La2InTe (P4/mmm); HSE; volume: 34.6 Å³/atom
Hf2SnSSe5 (P3m1); rVV10; hole mass (harmonic mean over directions): 0.292 m_e; shear modulus (Hill average): 20.46 GPa; Young's modulus (Hill average): 51.44 GPa; elastic constant C11: 110.5 GPa; elastic constant C12: 25.71 GPa
FeCo3Sn8 (P422); BEEF-vdW; formation energy: 0.02 eV/atom
TiPtSi (F-43m); HISS; calculated band gap: 1.92 eV
ordered In0.4Ga0.6P0.8Sb0.2 (Cm); N12; electron effective mass: 0.08 m_e
NaCaInF6 (P3); GGA-PBEsol; static dielectric constant: 9.8
NaCl-type CsF, (001) biaxial strain, ε∥ = +2.25%, ε⊥ = 0; GGA-PBEsol; hole mass (harmonic mean over directions): 1.850 m_e; energy relative to the unstrained cell: 4.524 meV/atom; mean in-plane stress, positive in tension: 1.182 GPa
Cd4PbS5 (I4/mmm); r2SCAN+SOC; density of states within about 0.2 eV of the Fermi level: 0.054 states/eV per atom
Ti2InN (P63/mmc); MS2 (remark: doubtful: it includes the strain energy of another functional's geometry); formation energy: -1.16 eV/atom
N2S3O2 (C2/c); r2SCAN+D3(BJ)-ATM; volume: 17.1 Å³/atom
SrZn5 (F-43m); r²SCAN; density: 6.154 g/cm³; mean distance to the nearest neighbour: 2.853 Å; lattice constant a: 7.648 Å; mean distance from the Zn site to its first shell of neighbours: 2.905 Å
Ti2MoSn (Ama2); r²SCAN; formation energy: -0.27 eV/atom
MgO (R3m); GGA-PBEsol; volume: 11.9 Å³/atom [expt.: MgO (Fm-3m): volume 9.34 Å³/atom (diffraction)]
ordered Cs0.5Rb0.5NaS (P4mm); HSE; calculated smallest direct gap: 3.407 eV
GaInAsSb (Pmm2); GGA-PBEsol; formation energy: -0.13 eV/atom
MgHf2B6 (P6/mmm); r²SCAN; formation energy: -0.74 eV/atom
Ag2CuSiTe4 (I-42m), +3% [001] uniaxial strain; PET-OMAD-S (machine-learned potential); volume: 28.1 Å³/atom
CaFeO4 (I-4), constrained to the CaRuO4 lattice; SevenNet-0 (machine-learned potential) (remark: without LO-TO splitting); highest zone-center phonon: 608 cm-1
Li3NbTe4 (P-43m); PBEsol+DMFT; largest lasting moment of a d shell in the paramagnet: 0.000 μB; largest instantaneous moment of a d shell: 1.715 μB
MnGa2S4 (I-4), -3% equibiaxial strain in (001); HSE; lattice constant a: 5.346 Å; lattice constant c: 10.61 Å; density: 3.534 g/cm³; mean distance to the nearest neighbour: 2.303 Å; shortest distance from Ga to its first shell of neighbours: 2.283 Å; longest distance from Ga to its first shell of neighbours: 2.285 Å [expt.: unstrained MnGa2S4 (I-4): a = 5.46 Å (single crystal, X-ray diffraction); unstrained MnGa2S4 (α, C2/c): density 3.6 g/cm³ (X-ray density)]
Mg2NiCu (Fm-3m); vdW-DF-C09; calculated band gap: 0.00 eV
CdY2PbO6 (R3); r2SCAN+rVV10; hole mass (harmonic mean over directions): 2.520 m_e
Ag6CuNiIn4 (Cm); LDA (remark: doubtful); density of states within about 0.4 eV of the Fermi level: 0.333 states/eV per atom
TaTiMn (Imma); r2SCAN+rVV10; density of states within about 0.2 eV of the Fermi level: 0.640 states/eV per atom